Task: estimate the r2SCAN+D4 result for wurtzite AlN (P63mc) (at 6 GPa).
Answer: cell volume per atom 10.0 Å^3/atom
In the lab, AlN (P63mc) at ambient pressure shows a volume of 10.43 Å³/atom (diffraction).

Task: estimate the LDA result for trigonal AlGaP₂ (P3m1) (at 20 GPa).
Answer: cell volume per atom 17.0 Å^3/atom

Q: What does revPBE give for fcc Zr?
A: The cell volume per atom is 23.6 Å^3/atom.
When Zr (Im-3m) is measured, the volume is 23.72 Å³/atom (diffraction).

Task: estimate the SevenNet-0 (machine-learned potential) result for dolomite-type B₂BaO₆Ti (+2% uniaxial strain along [0001]).
Answer: cell volume per atom 12.6 Å^3/atom
Experiment gives unstrained B2BaO6Ti (R-3) a volume of 11.92 Å³/atom (diffraction).

Task: estimate the r2SCAN+D3(BJ)-ATM result for orthorhombic LaNaO₆Zr₂ (Amm2).
Answer: cell volume per atom 14.0 Å^3/atom

Q: What does PET-MAD-S 1.6 (machine-learned potential) give for orthorhombic GeNi (+2% biaxial strain in the (001) plane)?
A: The cell volume per atom is 13.5 Å^3/atom.
When unstrained GeNi (Pnma) is measured, the volume is 13.40 Å³/atom (diffraction).

Task: estimate the MACE-MPA-0 (machine-learned potential) result for VFe3N (P4/mmm) (-0.5% biaxial strain in the (110) plane).
Answer: cell volume per atom 10.9 Å^3/atom

Q: What does AM05 give for cubic GePb (F-43m)?
A: The cell volume per atom is 32.2 Å^3/atom.

Task: estimate the PBEsol result for orthorhombic Al₄CoIr₂Pt (Cmmm).
Answer: cell volume per atom 13.1 Å^3/atom

Q: What does PBE give for tetragonal NaW₇ (P-4m2) (+3% biaxial strain in the (110) plane)?
A: The cell volume per atom is 17.0 Å^3/atom.

Q: What does PET-OMAD-S (machine-learned potential) give for orthorhombic SSe₃TeZn₅ (Imm2)?
A: The cell volume per atom is 22.8 Å^3/atom.

Q: What does MEAM (force field) give for tetragonal Fe (I4/mmm) (-1% biaxial strain in the (001) plane)?
A: The cell volume per atom is 11.6 Å^3/atom.
As measured, unstrained Fe (Im-3m) has a volume of 11.73 Å³/atom (diffraction).